Simulation summary

formula	space group	case	theory	remark	calculated band-gap energy [eV]	measured
SrPt3B	P4mm	on the lattice of CaPt3B	TM	-	0.00	-
Ag2AsOF5	Imm2	+1% biaxial strain in the (001) plane	DD-RSH-CAM	-	6.51	-
CrB-type ZrSi	-	uniaxial strain ∥ [100]: +1.5%	SCAN	-	0.00	unstrained ZrSi (phase not stated): band gap 0 eV (metallic, no gap)
PtFeMnTi	F-43m	under biaxial strain of +2.25% in the (001) plane	DFT (PBEsol)	-	0.00	-
CrNb2TaN4	R3m	-	DFT (PBEsol)	-	0.00	-
C6H6N2O2S	P-1	-	HSE06+D3(BJ)	-	3.68	-
MgHg2ZnTe4	R3m	R3m order with 20% unlike pairs	DFT (PBEsol)	doubtful: the gap is so narrow that the bands may be crossed or inverted	0.03	-
ordered Ge1.5Si1.5N4	R3	-	AM05	-	3.11	-
Cr2Ta3	I4/mmm	under biaxial strain of +3.6% in the (001) plane	BEEF-vdW	-	0.00	-
AlPd4Mg3	I4/mmm	-	WC	-	0.00	-
OsY2LiO6	P21/c	-	HSE06 hybrid DFT	-	2.06	-
Al2MgGeO6	P-3m1	-	HSE06+D3	-	1.70	-
Al3Ru7	C2/m	at the lattice parameters of Ru7Ga3	HSE06 hybrid DFT	-	0.00	-
ordered Ba0.5Sr0.5ZrAs2O8	C2/m	sheared by +2.4% between the [010] and [001] axes	DFT (PBEsol)	-	3.48	-
Sn3SeTe2	Immm	at the lattice parameters of Ge3SeTe2	HSE06 hybrid DFT	-	0.00	-
SnBaO3	R-3	at 5 GPa	DD-RSH-CAM	-	5.95	SnBaO3 (perovskite, Pm-3m) at ambient pressure: band gap 3.1 eV
CuCoNiW	F-43m	-	DFT-LDA	-	0.00	-
InPt2Cr	P4/mmm	-	MS2	-	0.00	-
SnSeS	P3m1	-	HSE06+D3(BJ)	-	1.25	SnSeS (alloy, P-3m1): band gap 1.59 eV (nanostructure, diffuse reflectance)
In2O2Te	I4/mmm	-	LDA+SOC	-	0.00	-
CoFePd2	Imm2	-	HSE06 hybrid DFT	-	0.00	-
C4H5BrN2O	P-1	at 1 GPa	HSE06+D3(BJ)	-	4.95	-
ordered Cd0.8Zn0.2Se	I-4	-	HSE06 hybrid DFT	-	1.62	-
C4H6O2S2	P-1	at 6 GPa	HSE06+D3	-	3.64	-